Hf2TiO6 (space group Pbcn) by HSE06 -> calculated band gap 5.18 eV
GeAs2Se4 (space group R-3m) by HSE06+D3 -> calculated band gap 0.71 eV
CdIn4P4S (space group R3m) by HSE06 -> calculated band gap 1.25 eV
Ag4CdSi2S7 (space group Cc) by HSE06 -> calculated band gap 2.37 eV
GeSiO4 (space group I-4) by HSE06 -> calculated band gap 6.79 eV
Tl3TaSe4 (space group I-43m) by HSE06 -> calculated band gap 2.79 eV
V2Si2O7 (space group P-1) by r²SCAN+U -> calculated band gap 1.67 eV
MgCdSe2 (space group Pna21) by HSE06 -> calculated band gap 2.59 eV
CdInPSe (space group R3m) by r²SCAN+rVV10 -> calculated band gap 0.96 eV
Bi2InNbO7 (space group Imma) by an optimally tuned hybrid with spin-orbit coupling -> calculated band gap 2.87 eV [measured: Bi2InNbO7 (Fd-3m): band gap 2.7 eV]
melilite-type Ca2BeSi2O7 by DD-r²SCANH -> calculated band gap 8.92 eV
InGeS3 (space group P-31m) by DD-r²SCANH with spin-orbit coupling -> calculated band gap 2.27 eV
Ba12V4O19 (space group P4/m) by r2SCAN -> calculated band gap 0.00 eV
RbSr2BiO5 (space group Immm) by HSE06 -> calculated band gap 2.78 eV
ScGaO3 (space group C2/m) by DD-RSH-CAM with spin-orbit coupling -> calculated band gap 6.84 eV
SrSiTeO6 (space group P312) by HSE06 -> calculated band gap 5.50 eV
TcZn8Si7Sb16 (space group I-4) by PBEsol -> calculated band gap 0.00 eV
Bi(TeO3)I (space group P21/c) by HSE06+D3 -> calculated band gap 3.37 eV
Cu2CdSn3S8 (space group R-3m) by HSE06 -> calculated band gap 1.50 eV
Ca3Fe2Re2O12 (space group P1) by r2SCAN -> calculated band gap 0.00 eV
Ag16Hg8Ge7TcO32 (space group P2) by r2SCAN -> calculated band gap 0.00 eV
Na2Ba6Nb2O9(PO4)2 (space group P-3m1) by HSE06 -> calculated band gap 4.68 eV
Pb15ZnTe16 (space group Im-3m) by HSE06 -> calculated band gap 0.75 eV
Ca2CdP2 (space group Cmc21) by HSE06 -> calculated band gap 1.98 eV [measured: optical gap 1.98 eV (at an unstated temperature, by optical measurements)]